Sr<sub>2</sub>InAg<sub>4</sub>Ga<sub>3</sub> in No. 115 by PET-OMAD-S (machine-learned potential) -> incompressibility 60 GPa
NaLiPb2Cl6 in R3, on the lattice of NaLiSn2Cl6 by GGA-PBEsol -> incompressibility 21 GPa
ZrCu<sub>4</sub>Mg in No. 216 by GGA-PBEsol -> incompressibility 131 GPa
Mg<sub>2</sub>LaSbO<sub>6</sub> in No. 146 by r²SCAN -> incompressibility 129 GPa
K<sub>3</sub>SeF in No. 221, constrained to the K<sub>3</sub>TeF lattice by PBEsol+D3(BJ) -> incompressibility 19 GPa
AlB2-type chromium diboride by MACE-MPA-0 (machine-learned potential) -> incompressibility 249 GPa [experimental value: bulk modulus = 228 GPa]
YGaB<sub>2</sub>O<sub>6</sub> in No. 148 by MACE-MPA-0+D3(BJ) (machine-learned potential) -> incompressibility 160 GPa
VCuSn<sub>2</sub> in No. 123 by r²SCAN (remark: not the ground state; doubtful) -> incompressibility 106 GPa
SmSnO in No. 129 by MACE-MPA-0 (machine-learned potential) -> incompressibility 62 GPa
YNi3B2 in P6/mmm by r²SCAN -> incompressibility 200 GPa
Ni<sub>2</sub>Co<sub>3</sub> in No. 139 by PET-OMat-S (machine-learned potential) -> incompressibility 177 GPa
Co<sub>2</sub>Pt<sub>2</sub>Ni<sub>3</sub> in No. 12 by EAM (force field) -> incompressibility 203 GPa
Zn<sub>4</sub>SiGeO<sub>8</sub> in No. 12 by SevenNet-l3i5+D3(BJ) (machine-learned potential) -> incompressibility 177 GPa
MgCdS<sub>2</sub> in No. 115 by r²SCAN -> incompressibility 61 GPa
TiRh2Al in Fm-3m, on the lattice of TiCo2Al by r²SCAN -> incompressibility 376 GPa
MgYCu<sub>4</sub> in No. 216 by PET-MAD-S 1.6 (machine-learned potential) -> incompressibility 87 GPa